Computed values

1. La-In-Sn-Pb compound La<sub>4</sub>InSnPb<sub>4</sub> in No. 83: DFT-r2SCAN density of states within about 0.2 eV of the Fermi level 0.517 states/eV per atom
2. TaBSn2 in P3m1: DFT (LDA) density of states within about 0.2 eV of the Fermi level 0.223 states/eV per atom, mean Fermi velocity 3.040 10⁵ m/s
3. HfSnSe<sub>2</sub>Te<sub>2</sub> in No. 6, +2.4% biaxial strain in the (100) plane: rev-vdW-DF2 density of states within about 0.2 eV of the Fermi level 0.390 states/eV per atom, mean in-plane stress, positive in tension 1.500 GPa
4. Nb<sub>3</sub>CN<sub>2</sub> in No. 187: DFT-PBEsol density of states within about 0.2 eV of the Fermi level 0.415 states/eV per atom
5. TaGe in F-43m: DFT-PBE density of states within about 0.2 eV of the Fermi level 0.792 states/eV per atom, mean Fermi velocity 3.953 10⁵ m/s
6. Pt2PdNiSi4 in Pm, -1.5% biaxial strain in the (010) plane: AM05 density of states within about 0.2 eV of the Fermi level 0.248 states/eV per atom
7. TaPtTe4 in P2/m: r²SCAN+D3(BJ) density of states within about 0.2 eV of the Fermi level 0.559 states/eV per atom
8. SiSI<sub>2</sub> in No. 12, +3% uniaxial strain along [010]: optB86b-vdW density of states within about 0.2 eV of the Fermi level 0.501 states/eV per atom
9. tantalum tin sulfide (Ta<sub>2</sub>SnS<sub>6</sub>) in No. 12: DFT-PBEsol density of states within about 0.2 eV of the Fermi level 0.232 states/eV per atom
10. BeCuO2 in I-42d: vdW-DF-cx (remark: doubtful) density of states within about 0.2 eV of the Fermi level 0.399 states/eV per atom, spin polarisation near the Fermi level -64.71 %
11. Mn-Pd-Ni-In compound MnPdNiIn in No. 216: DFT-PBEsol density of states within about 0.2 eV of the Fermi level 0.572 states/eV per atom, mean Fermi velocity 5.648 10⁵ m/s, spin polarisation near the Fermi level -28.22 %, largest spin moment on one atom 3.588 μB
12. GeSiCSn in No. 156: DFT-PBE density of states within about 0.2 eV of the Fermi level 0.068 states/eV per atom
13. Ta-Mo-Co compound Ta<sub>2</sub>Mo<sub>3</sub>Co<sub>3</sub> in No. 38, at 9 GPa: optB88-vdW density of states within about 0.2 eV of the Fermi level 1.206 states/eV per atom
14. Ti2MnOs in Fm-3m, at 4.5 GPa: SCAN density of states within about 0.2 eV of the Fermi level 0.513 states/eV per atom, mean Fermi velocity 5.174 10⁵ m/s, spin polarisation near the Fermi level -52.17 %, largest spin moment on one atom 0.913 μB
15. cubic Laves phase NaAu<sub>2</sub>, at 2.5 GPa: LDA (VWN) density of states within about 0.2 eV of the Fermi level 0.225 states/eV per atom
16. Hg2STe in R3m, +0.75% uniaxial strain along [11-20]: DFT (LDA) density of states within about 0.2 eV of the Fermi level 0.073 states/eV per atom, energy relative to the unstrained cell 0.156 meV/atom, uniaxial stress, positive in tension 0.303 GPa
17. CrB-type SrSi in Cmcm: DFT-PBE density of states within about 0.2 eV of the Fermi level 0.385 states/eV per atom, mean Fermi velocity 3.693 10⁵ m/s
18. L12 Au<sub>3</sub>Li: optB88-vdW (remark: doubtful) density of states within about 0.2 eV of the Fermi level 0.271 states/eV per atom, mean Fermi velocity 9.074 10⁵ m/s
19. tin molybdenum telluride (SnMoTe<sub>4</sub>) in No. 187: DFT (LDA) density of states within about 0.2 eV of the Fermi level 0.381 states/eV per atom
20. SiSbI in No. 156: WC density of states within about 0.2 eV of the Fermi level 0.469 states/eV per atom, mean Fermi velocity 5.642 10⁵ m/s
21. In<sub>3</sub>NPAs in No. 156: DFT (LDA) density of states within about 0.2 eV of the Fermi level 0.116 states/eV per atom
22. vanadium nitride (VN) in No. 225: r²SCAN+rVV10 density of states within about 0.2 eV of the Fermi level 0.810 states/eV per atom, shear modulus (Hill average) 178.8 GPa, Young's modulus (Hill average) 457.5 GPa, elastic constant C11 681.8 GPa, elastic constant C12 177.1 GPa, elastic constant C44 141.6 GPa [measured: shear modulus = 159 GPa (isotropic average), Young's modulus = 380 GPa (cubic, 298 K); VN (Fm-3m): C11 = 533 GPa (film, line-focus acoustic microscopy); VN (cubic, Fm-3m): C12 = 142 GPa (epitaxial single-crystal film on MgO(001), 2.6 um thick, SAW velocity directional variation), C44 = 138 GPa (epitaxial single-crystal film on MgO(001), 1.2 um thick, SAW velocity directional variation)]
23. Pt-Cd-Ga compound Pt<sub>3</sub>Cd<sub>3</sub>Ga<sub>2</sub> in No. 25, +0.8% uniaxial strain along [001]: DFT-PBE density of states within about 0.2 eV of the Fermi level 0.329 states/eV per atom, energy relative to the unstrained cell 0.156 meV/atom, uniaxial stress, positive in tension 0.411 GPa
24. Ti2CrN3 in Immm, +3% shear strain between [100] and [010]: DFT-PBE density of states within about 0.2 eV of the Fermi level 0.374 states/eV per atom, spin polarisation near the Fermi level -19.16 %, largest spin moment on one atom 2.188 μB, energy relative to the unstrained cell 3.851 meV/atom, shear stress 4.384 GPa
25. D03 Cu<sub>3</sub>Al in No. 225, at 12 GPa: LAK density of states within about 0.2 eV of the Fermi level 0.245 states/eV per atom, mean Fermi velocity 12.31 10⁵ m/s
26. scandium titanium oxide (Sc<sub>3</sub>TiO<sub>6</sub>) in No. 189, on the lattice of Y3TiO6: WC density of states within about 0.2 eV of the Fermi level 0.651 states/eV per atom, spin polarisation near the Fermi level 43.52 %, largest spin moment on one atom 0.291 μB
27. 1T-PtSe<sub>2</sub>, +3% biaxial strain in the (0001) plane: DFT (LDA) density of states within about 0.2 eV of the Fermi level 0.261 states/eV per atom
28. lithium iron cobalt phosphide (Li<sub>2</sub>FeCoP<sub>2</sub>) in No. 115: WC density of states within about 0.2 eV of the Fermi level 0.240 states/eV per atom
29. Nb: WC density of states within about 0.2 eV of the Fermi level 1.546 states/eV per atom, mean Fermi velocity 5.504 10⁵ m/s
30. niobium germanide (NbGe) in No. 225: DFT-PBE density of states within about 0.2 eV of the Fermi level 0.734 states/eV per atom, mean Fermi velocity 4.857 10⁵ m/s, shear modulus (Hill average) 52.20 GPa, Young's modulus (Hill average) 139.3 GPa, elastic constant C11 331.2 GPa, elastic constant C12 44.65 GPa
31. HfZrSe<sub>2</sub>Te<sub>2</sub> in No. 164, +3% biaxial strain in the (0001) plane: rev-vdW-DF2 density of states within about 0.2 eV of the Fermi level 0.263 states/eV per atom, energy relative to the unstrained cell 15.41 meV/atom, mean in-plane stress, positive in tension 2.735 GPa
32. Mn-Fe compound MnFe<sub>2</sub> in No. 164, -1.5% biaxial strain in the (0001) plane: WC density of states within about 0.2 eV of the Fermi level 1.301 states/eV per atom, mean Fermi velocity 2.681 10⁵ m/s, spin polarisation near the Fermi level 51.46 %, largest spin moment on one atom 2.028 μB